AuPdSn2 (P-3m1) was studied in r2SCAN+SOC, where its heat of formation equals -0.33 eV/atom.

Within MACE-MPA-0 (machine-learned potential), MgCoGe2N4 (Cm) is found to have a heat of formation of 0.06 eV/atom.

Ag3Pt3Si2 (Pmmm) was studied in MACE-MPA-0 (machine-learned potential), where its heat of formation equals -0.07 eV/atom.

BaSrHfTiO6 (F-43m) was studied in SCAN, where its heat of formation equals -3.63 eV/atom.

fluorite-type silica was studied in PBEsol, where its heat of formation equals -1.73 eV/atom. In experiments on SiO2 (α-tridymite), the formation enthalpy is -909.06 kJ/mol (298 K).

In2Al2As2SbP (P1) (P1 chemical order, 56% hetero-pairs) was studied in PBE, where its heat of formation equals -0.29 eV/atom.

Mn2NiV6O18 (P-1) was studied in PBE+U, where its heat of formation equals -2.23 eV/atom.

Within RPBE, M-yttrium tantalate (C2/c) (remark: doubtful: it includes the strain energy of another functional's geometry) is found to have a heat of formation of -3.07 eV/atom. Measurements on it find a formation enthalpy of -2067 kJ/mol (powder, 298 K, oxide melt solution calorimetry).

Mo4S3Se4Te (P3m1) was studied in rev-vdW-DF2, where its heat of formation equals -0.73 eV/atom.

Within r²SCAN, HFeO2 (Cmcm) (remark: not the ground state; doubtful: it includes the strain energy of another functional's geometry) is found to have a heat of formation of -1.31 eV/atom. In the lab, it shows a formation enthalpy of -549.6 kJ/mol (powder, 298.15 K, acid-solution calorimetry).

Within PET-OMat-S (machine-learned potential), Ni2CN (P4/mmm) is found to have a heat of formation of 0.82 eV/atom.

ordered Ta0.25Nb0.75S2 (P2/m) was studied in SevenNet-0 (machine-learned potential), where its heat of formation equals -0.83 eV/atom.

ordered Mg0.25Zn0.75Se (Pm-3m) was studied in LDA, where its heat of formation equals -0.61 eV/atom.

InAlO3 (I4/mcm) was studied in r²SCAN (remark: doubtful: it includes the strain energy of another functional's geometry), where its heat of formation equals -2.43 eV/atom.

Hf3TiO8 (P4/mmm) was studied in r²SCAN, where its heat of formation equals -3.53 eV/atom.

PdNiSi2 (Pmc2_1) was studied in r²SCAN, where its heat of formation equals -0.48 eV/atom.

Zn4SSe2Te (P3m1) was studied in AM05 (remark: doubtful: it includes the strain energy of another functional's geometry), where its heat of formation equals -0.50 eV/atom.

SnTaSe4 (P-3m1) was studied in PBE (remark: doubtful: it includes the strain energy of another functional's geometry), where its heat of formation equals -0.35 eV/atom.

Within PBEsol, TaSbO (C2/m) is found to have a heat of formation of -0.94 eV/atom.

IrNi2Si6 (P-3m1) was studied in SevenNet-0 (machine-learned potential), where its heat of formation equals -0.42 eV/atom.

NiAs-type ZrTe (P63/mmc) was studied in MACE-MPA-0 (machine-learned potential), where its heat of formation equals -0.87 eV/atom.

Within PBE, Tm3Ni8Si4 (P63mc) is found to have a heat of formation of -0.68 eV/atom.

Within r²SCAN, Zr2TiWSi4 (Pmm2) is found to have a heat of formation of -0.41 eV/atom.

ordered Sc0.75Ga0.25N (C2/m) was studied in PBEsol, where its heat of formation equals -1.55 eV/atom.

A sheet of SnSSe was studied in r²SCAN, where its heat of formation equals -0.45 eV/atom.

Al3B5As8 (Pm) was studied in PBE+D3(BJ), where its heat of formation equals 0.19 eV/atom.

LuScFe4O8 (C2/m) was studied in r²SCAN (remark: not the ground state; doubtful: it includes the strain energy of another functional's geometry), where its heat of formation equals -2.33 eV/atom.

Within PBE+D3(BJ), SnPbS4 (P3m1) is found to have a heat of formation of -0.33 eV/atom.

LuScGaAlO6 (Cm) was studied in MACE-MPA-0 (machine-learned potential), where its heat of formation equals -3.08 eV/atom.

Within r²SCAN, Nb3Cr3Ga2 (Pmm2) (remark: doubtful: it includes the strain energy of another functional's geometry) is found to have a heat of formation of 0.05 eV/atom.

Within RPBE, SrFeCO2 (P4/mmm) is found to have a heat of formation of -0.69 eV/atom.

Within PBE, TaMoSe4 (P-6m2) (remark: doubtful: it includes the strain energy of another functional's geometry) is found to have a heat of formation of -0.71 eV/atom.